DFT results

ZrTe4Se in Cmcm, #63 | r²SCAN+D4 | calculated E_gap: 0.00 eV
SnClF in Pnma | r2SCAN meta-GGA | volume per atom: 23.4 A^3/atom [experiment: volume = 22.59 Å³/atom (diffraction)]